Simulation summary

r2SCANh predicts that Zn₈Hg₇MgS₁₆ in P1 has an E_form of -0.69 eV atom⁻¹.
HSEsol gives In15SbTe8Se16 in Cm a mean atomic volume of 33.8 Å³/atom.
r2SCAN+rVV10, against HSE06's band edges predicts that an Oᵢ center in HgMgTe₂ in R3m has an acceptor ionization energy of 0.66 eV and a depth of the defect's deepest level from the nearer band edge of 0.36 eV.
r2SCAN meta-GGA predicts that the (114) Zn₄Hg₄Mg₇PbS₁₆ surface in I4̄ has a surface energy of 0.44 J/m2.
RPBE gives the (0001) IrMn₃ surface in P6₃/mmc an E_ads(O) from RPBE of -1.04 eV, an E_ads(N) from RPBE of -0.68 eV and a DFT-RPBE ΔΔE_ads(N − O) of 0.359 eV.
r2SCAN meta-GGA predicts that an Agᵢ center in beta-CdP₂ has a ΔV on adding one Ag atom of 11.8 Å³ and a net cell magnetic moment change ΔM for one added Ag atom of 0.00 Bohr magnetons.
r2SCAN meta-GGA gives the (1-10) surface of Gd8InAl7O24 in P-1 a surface energy of 1.55 J/m2.
r2SCAN meta-GGA gives interstitial Fe in CaNbO3 in Pnma a Fe–host binding energy for a single guest atom of -3.25 eV, a ΔV on adding one Fe atom of 8.1 Å³ and a net cell magnetic moment change ΔM for one added Fe atom of 2.28 Bohr magnetons.
DFT (PBEsol) gives a V_Ca× center in PtCaGe in Pnma a change in total cell magnetization due to one vacancy of 0.00 Bohr magnetons.
r2SCAN meta-GGA predicts that Zn₂Ir₂Ba in I4/mmm has a mean atomic volume of 20.1 Å³/atom.
r2SCAN+rVV10 gives Al₃AsTe₃ in Cm a calculated bandgap energy of 0.85 eV.
When Ru7B3 (P63mc) is measured, the volume is 11.37 Å³/atom (diffraction). DFT (PBEsol) gives Ru₇B₃ in P6₃mc a mean atomic volume of 11.2 Å³/atom.
r2SCAN+rVV10 predicts that Hf₃ScN₄ in Pm3̄m has a calculated bandgap energy of 0.00 eV.
r2SCAN for the defects, against the other code's G0W0 band edges predicts that ilmenite-type TiZnO₃ has a p-type Fermi-level pinning energy relative to the G₀W₀ valence band maximum of 2.22 eV and an n-type pinning energy below the G0W0 conduction band minimum of 0.83 eV.
r2SCAN meta-GGA predicts that the (310) surface of Co3AgN in Pm-3m has a surface energy of 1.86 J/m2.
r2SCAN+U+rVV10 gives PtLa₄O₈ in C2/m a mean atomic volume of 16.5 Å³/atom.